First-principles data

compound; symmetry; functional; result; experiment
YGa2; P6/mmm; DFT-PBEsol; "ρ 6.254 g/cm³; average nearest-neighbor distance ⟨dNN⟩ 2.648 Å; cell parameter a 4.161 Å; lattice parameter c 4.044 Å; ⟨d⟩ from the Y site to its 12 NNs 3.140 Å"; a = 4.2, c = 4.1 Å
AlHfNiPd; #186; DFT (r2SCAN); "ρ 9.931 g/cm³; average nearest-neighbor distance ⟨dNN⟩ 2.560 Å; cell parameter a 4.157 Å; lattice parameter c 8.281 Å; closest interatomic contact involving palladium 2.541 Å"; -